rev-vdW-DF2 gives VCl3 (R-3, #148) (using the CrCl3 cell parameters) a total magnetic moment per atom of 0.50 μ_B/atom.

PBE predicts that Co4GeSi (R-3m) has a total magnetic moment per atom of 0.21 μ_B/atom.

PBE predicts that AlCoNi (P3m1) has a total magnetic moment per atom of 0.46 μ_B/atom.

r2SCAN predicts that a freestanding sheet of CrTe2 (uniaxial strain of -1.6% parallel to the shortest primitive vector) has a total magnetic moment per atom of 0.84 μ_B/atom.

PBE gives PdNi3 (Pmmm) a total magnetic moment per atom of 0.58 μ_B/atom. As measured, Ni0.75Pd0.25 (alloy, Fm-3m) has a saturation moment per atom of 0.59 μB.

PBE gives Cr4Nb2Si5 (Ibam, #72) a total magnetic moment per atom of 0.06 μ_B/atom.

LDA+U predicts that BiFeO3 (P4mm) has a total magnetic moment per atom of 0.00 μ_B/atom. Measurements on BiFeO3 (perovskite) find a saturation moment per atom of 0.01 μB (in a saturating field, 5 K, weak ferromagnetism of canted antiferromagnet, epitaxial film, SQUID magnetometry).

r²SCAN+rVV10 predicts that CoCu2Al (R-3m, #166) has a total magnetic moment per atom of 0.45 μ_B/atom.

PBEsol predicts that Zn2Mn3O5 (I4/mmm, #139) has a total magnetic moment per atom of 1.40 μ_B/atom.

WC predicts that Mn2AuZn (P4/mmm) has a total magnetic moment per atom of 0.00 μ_B/atom.

HSE06 gives double perovskite Ba2FeMoO6 (Fm-3m, #225) (4 GPa) a total magnetic moment per atom of 0.40 μ_B/atom. In the lab, Ba2FeMoO6 (Fm-3m) at ambient pressure shows a saturation moment per atom of 0.37 μB (polycrystal, 8 K, SQUID magnetometry).

PBE+U predicts that Ba3Cr2MnO9 (C2, #5) has a total magnetic moment per atom of 0.47 μ_B/atom.

PBE predicts that FeCd13 (C2/m, #12) has a total magnetic moment per atom of 0.12 μ_B/atom.

vdW-DF-cx gives CrFe2Co2Ni7 (P-4m2, #115) a total magnetic moment per atom of 1.03 μ_B/atom.

PBE gives CoPd3Ni2 (Amm2, #38) a total magnetic moment per atom of 0.74 μ_B/atom.

PBE+U gives EuCuC4 (I4/mmm, #139) a total magnetic moment per atom of 1.15 μ_B/atom.